## fluorite-type CoSi2 (space group Fm-3m)
r2SCAN+rVV10 results
volume per atom: 12.5 A^3/atom
lab value: volume = 12.87 Å³/atom (diffraction)

## NbP (space group F-43m, cubic)
revPBE results
volume per atom: 22.1 A^3/atom

## ScVAlC (space group P-6m2), -3% uniaxial strain along [11-20]
DFT (PBEsol) results
volume per atom: 13.7 A^3/atom

## Si₈TaTi₃ (space group Cm, monoclinic)
DFT (PBE) results
volume per atom: 14.5 A^3/atom

## Pb₇S₄Se₃ (space group R3m, rhombohedral)
PET-OMat-S (machine-learned potential) results
volume per atom: 28.3 A^3/atom

## NiAs-type CrSb (space group P63/mmc), started as P63/mmc
DFT (PBE) results
volume per atom: 20.4 A^3/atom
lab value: volume = 19.88 Å³/atom (diffraction)

## trigonal Se
PBE+D3(BJ) results
volume per atom: 24.4 A^3/atom
lab value: volume = 27.26 Å³/atom (diffraction)

## Br₂FeNiP₂ (space group Pm, monoclinic), 6 GPa
SevenNet-l3i5 (machine-learned potential) results
volume per atom: 14.9 A^3/atom

## Se₃SrZr (space group P6₃/mmc, hexagonal), 1 GPa
r2SCAN meta-GGA results
volume per atom: 27.3 A^3/atom

## CdIn₄O₈Zn (space group F-43m, cubic)
SevenNet-0 (machine-learned potential) results
volume per atom: 13.9 A^3/atom

## PbSnSTe (space group R3m), -1.2% biaxial strain in the (11-20) plane
DFT (PBE) results
volume per atom: 29.4 A^3/atom

## S₅Te₃V₂W₂ (space group Cm, monoclinic)
r2SCAN+D3(BJ) results
volume per atom: 20.3 A^3/atom

## PtSe₄V (space group P2/m, monoclinic), 1 GPa
PBE+D3(BJ) results
volume per atom: 19.7 A^3/atom

## AsSbSTe2 (space group Pm)
DFT (PBEsol) results
volume per atom: 27.5 A^3/atom

## tetragonal CsO₂
revPBE results
volume per atom: 26.4 A^3/atom
lab value: volume = 24.55 Å³/atom (diffraction)

## NbRu₄Ti₂W (space group Pmmm, orthorhombic)
DFT (PBE) results
volume per atom: 15.0 A^3/atom

## B2 AlCo (space group Pm-3m, cubic)
MACE-MPA-0 (machine-learned potential) results
volume per atom: 11.6 A^3/atom

## C₅Ge₂Si₆Ta (space group R3m, rhombohedral)
rev-vdW-DF2 results
volume per atom: 13.5 A^3/atom

## GaInN₂ (space group P-4m2, tetragonal)
WC results
volume per atom: 13.6 A^3/atom

## Ga₂Ta₃ (space group P4/mbm, tetragonal)
PET-MAD-S 1.6 (machine-learned potential) results
volume per atom: 16.5 A^3/atom

## wurtzite CdTe (space group P6₃mc, hexagonal)
r2SCAN meta-GGA results
volume per atom: 35.1 A^3/atom
lab value: CdTe (F-43m): volume = 34.01 Å³/atom (diffraction)

## Hg₅SSe₄ (space group R3m, rhombohedral)
DFT-LDA results
volume per atom: 27.5 A^3/atom

## Pt2Ge (space group P63/mmc), at 15 GPa
PET-OMAD-S (machine-learned potential) results
volume per atom: 14.2 A^3/atom

## Mo₃S₃Se₅W (space group P3m1, trigonal)
PET-OMAD-S+D3(BJ) (machine-learned potential) results
volume per atom: 17.8 A^3/atom